First-principles data

V2Mn2Co11Ge5 (R-3m, no. 166) | PBE | maximum site-projected spin moment: 3.180 Bohr magnetons
Li4TeSeO8 (Amm2, no. 38), (001)-plane biaxial strain: +3% | PBEsol | E_strained − E_unstrained: 3.984 meV per atom | average in-plane normal stress (+ tensile, − compressive): 2.092 GPa
rock-salt NaBr (Fm-3m) | PBE (remark: doubtful; without LO-TO splitting) | highest Γ-point phonon frequency: 134 cm⁻¹; vs experiment: NaBr (Fm-3m): highest zone-centre phonon = 135 cm⁻¹ (film, far-infrared transmission)
MgHf2O5 (Cmcm), on the lattice of MgTi2O5 | LAK (remark: doubtful) | hole effective mass (harmonic mean over directions): 1.375 mₑ
Cr2SbO5 (I41/amd, no. 141) | PBE+U | total magnetic moment per atom: 0.85 μ_B/atom
Sc2AlGaSiO8 (Cm, no. 8), (010)-plane biaxial strain: +1% | PBEsol | hole effective mass (harmonic mean over directions): 2.219 mₑ | E_strained − E_unstrained: 2.159 meV per atom | average in-plane normal stress (+ tensile, − compressive): 3.275 GPa
IrWO5 (Amm2, no. 38) | r2SCAN | average DOS within approximately ±0.2 eV of the Fermi level: 0.231 states/eV per atom
rock-salt strontium sulphide (Fm-3m, no. 225) | PBEsol | computed minimum vertical band gap: 2.762 eV; vs experiment: smallest direct gap = 4.83 eV (NaCl type, single crystal, 2 K, direct gap at X point)
Ni4Ag5Sn3 (P3m1, no. 156) | PBEsol | heat of formation: 0.01 eV atom⁻¹
Cd4S2SeTe (Cm, no. 8), (001)-plane biaxial strain: -2% | Stillinger-Weber (force field) | E_strained − E_unstrained: 7.292 meV per atom | average in-plane normal stress (+ tensile, − compressive): -2.187 GPa
Ti2CO2 (I-4m2, no. 119), at 3 GPa | PBE | volume per atom: 12.6 Å3/atom
Cd5S4Te (R3m, no. 160) | PBE | volume per atom: 28.4 Å3/atom